[GGA-PBEsol] TiNbPd4 in #12: volume = 15.0 Å3/atom
[rigid-ion Morse (force field)] SnSiO4 in #91: volume = 22.4 Å3/atom
[SevenNet-0 (machine-learned potential)] BeCu2SnS4 in I-42m: volume = 18.6 Å3/atom
[r²SCAN] BiGa2FeO6 in R3 (remark: not the ground state): volume = 11.0 Å3/atom
[MACE-MPA-0 (machine-learned potential)] In2PbFeCl6 in R-3, -1.6% uniaxial strain along [11-20]: volume = 29.3 Å3/atom
[rigid-ion Morse (force field)] tetragonal perovskite strontium stannate, -3.6% [110] uniaxial strain: volume = 13.1 Å3/atom [lab value: unstrained SrSnO3 (Pnma): volume 13.13 Å³/atom (diffraction)]
[MACE-MPA-0 (machine-learned potential)] Ni2SiO4 (nickel orthosilicate) in #227, under an applied pressure of 5 GPa: volume = 9.5 Å3/atom [lab value: Ni2SiO4 (Fd-3m) at ambient pressure: volume 9.30 Å³/atom (296 K, diffraction)]
[GGA-PBEsol] LaNi2TaO6 in R3: volume = 11.4 Å3/atom
[rigid-ion Morse (force field)] Ba3NiO4 in R-3c: volume = 18.9 Å3/atom
[GGA-PBEsol] HfV2C2 in R-3m: volume = 11.4 Å3/atom
[GGA-PBEsol] Pt5Ni3 in #166: volume = 13.6 Å3/atom
[LDA] C38H40Cl6N6O2S2 in P-1 (remark: doubtful: the cell isn't fully relaxed): volume = 9.8 Å3/atom [lab value: volume 11.05 Å³/atom (173 K, diffraction)]
[r²SCAN] MgFePd6 in #107: volume = 14.8 Å3/atom
[PET-MAD-S 1.6+D3(BJ) (machine-learned potential)] PN2Cl5 in #1, under an applied pressure of 1.5 GPa: volume = 22.2 Å3/atom
[SCAN] Sr4Te3S in Pm-3m: volume = 35.3 Å3/atom
[r2SCAN+D3(BJ)] monoclinic arsenic tritelluride: volume = 29.0 Å3/atom [lab value: volume 28.45 Å³/atom (diffraction)]
[GGA-PBEsol] Mg2Cu in #164: volume = 18.2 Å3/atom [lab value: Mg2Cu (Fddd): volume 18.22 Å³/atom (diffraction)]
[SCAN+rVV10] LiZn2SbSe4 in #121: volume = 25.3 Å3/atom
[r²SCAN] KAg3CdC6N6 in #149, (0001) biaxial strain, ε = +0.5%: volume = 19.9 Å3/atom
[GGA-PBEsol] CdSn2Se2Te in #139: volume = 26.6 Å3/atom
[SevenNet-0 (machine-learned potential)] Co2Pt3Ni2 in #107: volume = 13.0 Å3/atom
[GGA-PBEsol] Co3AgAl4 in Im-3m: volume = 12.4 Å3/atom
[CHGNet 0.3.0 (machine-learned potential)] CoNi5 in P-62m, -2% biaxial strain in the (0001) plane: volume = 10.5 Å3/atom
[r²SCAN] Y2W in #139: volume = 26.6 Å3/atom
[r²SCAN] wurtzite mercury selenide: volume = 29.6 Å3/atom [lab value: HgSe (F-43m): volume 27.98 Å³/atom (diffraction)]
[r²SCAN] Ni2CuSn in P4/mmm: volume = 13.0 Å3/atom [lab value: Ni2CuSn (Fm-3m): volume 13.05 Å³/atom (diffraction)]
[PET-OMAD-S (machine-learned potential)] WMo6 in #12: volume = 15.4 Å3/atom
[r2SCAN+rVV10] Ti4S2Te3Se3 in #6: volume = 23.7 Å3/atom
[r2SCAN+SOC] ZrIr6Al in #123, -2% [001] uniaxial strain: volume = 14.7 Å3/atom
[SevenNet-0 (machine-learned potential)] CoCu8 in #139: volume = 11.7 Å3/atom
[HSE] R-niobium(V) oxide, +1.2% [001] uniaxial strain: volume = 14.0 Å3/atom [lab value: unstrained Nb2O5 (C2/m): volume 14.64 Å³/atom (diffraction)]
[OFR2] VAu in #123, -3% [001] uniaxial strain: volume = 14.9 Å3/atom